DFT results

We ran r2SCAN on orthorhombic N1 O2 Sr1 Ta1 (space group Ima2) and found that its formation energy from the elements is -2.71 eV/atom.
When 2H-WSe<sub>2</sub> (under +2.25% shear between [11-20] and [1-100]) is calculated with TASK, the calculated E<sub>gap</sub> is 1.39 eV. As measured, unstrained WSe2 (P63/mmc) has a band gap of 1.23 eV.
When orthorhombic C<sub>4</sub>H<sub>10</sub>N<sub>2</sub>O<sub>4</sub> (space group P2<sub>1</sub>2<sub>1</sub>2<sub>1</sub>) (under an applied pressure of 2 GPa) is calculated with r2SCAN+D3(BJ) (remark: without LO-TO splitting), the highest optical phonon frequency at Γ is 3580 1/cm.
We ran CAM-B3LYP+SOC on Pb4Sn2Se5Te (space group P3m1) (at 8 GPa) and found that its mean atomic volume is 27.1 Å^3/atom.
We ran PBEsol on Cu9Hg2Ge (space group P4/mmm) and found that its formation energy from the elements is 0.05 eV/atom.
We ran PBEsol on rhombohedral Co3 Fe1 Sc2 (space group R-3m) ((0001) in-plane biaxial strain of -0.8%) (remark: doubtful) and found that its cell length c is 11.47 angstrom and its out-of-plane strain ε<sub>⊥</sub> for the (0001) orientation is 0.518 %.
We ran HSE12s on orthorhombic Mg2 Pd3 Pt1 (space group Cmmm) ((001) in-plane biaxial strain of +0.75%) and found that its density of states N(E) averaged over approximately E<sub>F</sub> ± 0.2 eV is 0.271 states/eV per atom, its E(ε) − E(0) is 0.222 meV per atom and its mean in-plane stress (negative in compression) is 0.427 GPa.
We ran r2SCAN on cubic Mo5 Ti3 (space group Im-3m) and found that its mean atomic volume is 15.7 Å^3/atom.